{"formula": "SrPbTi2O6", "sg": "Pmm2", "xc": "r2SCAN", "lowest zone-center optical phonon frequency (negative if imaginary) [cm-1]": 68.34, "relative permittivity εr (electronic contribution, averaged over directions)": 5.798, "zero-frequency electronic refractive index (directional average)": 2.408, "experiment": "Pb0.5Sr0.5TiO3 (alloy): refractive index = 2.27 (film, at 532 nm)"}
{"formula": "KV6Au4", "sg": "Fddd", "xc": "PBE", "V/N [Å³ per atom]": 19}
{"formula": "MnNbP2", "sg": "P-3m1", "xc": "AM05", "magnetic moment per atom [μB/atom]": 0.4}
{"formula": "YGa2AlAs4", "sg": "Pm", "xc": "LDA", "heat of formation [eV per atom]": -0.4}
{"formula": "ordered BiTe0.5Se0.5", "sg": "P3m1", "case": "-1% equibiaxial strain in (0001)", "xc": "PBE+D3(BJ)", "strain component in the direction normal to (0001) [%]": 1.109}
{"formula": "WC-type TaN", "case": "+1.2% equibiaxial strain in (0001)", "xc": "PBEsol", "D(EF) [states/eV per atom]": 0.035, "energy relative to the unstrained structure [meV atom⁻¹]": 7.732, "⟨σ∥⟩ (tension positive) [GPa]": 9.501}
{"formula": "CrCuS2", "sg": "R-3m", "case": "-2% [0001] uniaxial strain", "xc": "PBEsol", "magnetic moment per atom [μB/atom]": 0.0}
{"formula": "GeBi2S2Te2", "case": "2D sheet", "xc": "WC", "remark": "doubtful", "electron affinity (EA) [eV]": 4.7}
{"formula": "MnP-type NiSi", "case": "+1% equibiaxial strain in (001)", "xc": "PBE", "remark": "without LO-TO splitting", "highest phonon wavenumber at q = 0 (without LO–TO splitting) [cm-1]": 387, "experiment": "NiSi (Pnma): highest zone-centre phonon = 398 cm⁻¹ (film, Raman scattering at room temperature)"}
{"formula": "Ni3PtRu3Ge4", "sg": "P3m1", "case": "-0.75% equibiaxial strain in (0001)", "xc": "PBEsol", "lattice parameter a [angstrom]": 3.979, "unit cell dimension c [angstrom]": 10.93, "density ρ [g/cm3]": 10.69, "avg. NN distance rNN [angstrom]": 2.408, "shortest Ge–neighbor distance in the first coordination shell [angstrom]": 2.299, "distance from Ge to its farthest first-shell neighbor [angstrom]": 2.816}
{"formula": "TiHfZrSr3O9", "sg": "Amm2", "case": "12 GPa", "xc": "r2SCAN", "distance from Sr to its farthest first-shell neighbor [angstrom]": 2.899, "ΔV/V [%]": -5.881}
{"formula": "tetradymite-type Bi2Se2Te", "xc": "PET-MAD-S 1.6+D3(BJ) (machine-learned potential)", "V/N [Å³ per atom]": 31, "experiment": "volume = 29.43 Å³/atom (diffraction)"}